First-principles data

With SevenNet-0 (machine-learned potential), we obtain for Ca2LaGeN [P4/mmm] an elastic stiffness constant C44 of 34.42 GPa, a Poisson's ratio (Hill) of 0.249, a longitudinal wave velocity of the polycrystalline aggregate of 4.865 km s⁻¹, a vt (polycrystal) of 2.813 km s⁻¹ and a θD from elastic constants of 325.6 K. With LAK, we obtain for TiPdGe [Pnma] (remark: doubtful: the average over energy may be far from the value at the Fermi level itself, and can even change the other way) a density of states within about 0.4 eV of the Fermi energy of 0.392 states/eV per atom. With GGA-PBEsol, we obtain for Rb4CuAgP2 [Amm2] (2 + 2 superlattice) a hole effective mass (harmonic mean over directions) of 1.799 m_0. Calculations on BeCu2SiS4 [Amm2] with HSE yield a calculated bandgap of 1.24 eV. Calculations on argutite (germania) with vdW-DF3-opt1 yield a volume of 9.5 A^3/atom. As measured, it has a volume of 9.26 Å³/atom (diffraction). With optB88-vdW, we obtain for Ir4 Li1 Mg1 Sn4 [Pmm2] (1/1 SL) (remark: doubtful: it includes the strain energy of another functional's geometry) a formation energy of -0.23 eV per atom. Calculations on a nanosheet of gallium(II) selenide (2L, parallel orientation, Se eclipsing Se) with r2SCAN+D3(BJ) yield a calculated direct band gap of 2.108 eV. With DSH, we obtain for Al2 S2 Te1 [I4₁md] a median photon energy hν for optical transitions of 7.269 eV. Calculations on NbMoAs4 [P2/c] (2 + 2 superlattice) with MACE-MPA-0 (machine-learned potential) yield a volume of 17.5 A^3/atom. Calculations on Al1 Ba2 Ga1 H2 Sn2 [P3m1] (2/2 SL) with TASK yield a calculated bandgap of 0.98 eV. With rev-vdW-DF2, we obtain for S1 Se1 V1 [P3m1] (3/3 SL) a volume of 18.2 A^3/atom. With r²SCAN, we obtain for Mg2ZnAl2 [P2/m] a formation energy of 0.03 eV per atom. With HSE06+D3(BJ), we obtain for Mo1 Nb1 S4 [R3m] (2/2 SL) a calculated bandgap of 0.00 eV. Calculations on Co6Al5Ge [Cmmm] with MACE-MPA-0 (machine-learned potential) yield a VRH shear modulus G of 105.3 GPa, a VRH Young's modulus of 267.6 GPa, a Poisson's ratio (Hill) of 0.270, a longitudinal wave velocity of the polycrystalline aggregate of 7.066 km s⁻¹, a vt (polycrystal) of 3.963 km s⁻¹ and a θD from elastic constants of 580.4 K. Calculations on Al10 Mo1 W1 [P312] (1/1 SL) with BLYP yield a formation energy of -0.21 eV per atom. Calculations on Ca3 Zn1 [P4/mmm] with r²SCAN yield a density of states within about 0.4 eV of the Fermi energy of 0.853 states/eV per atom.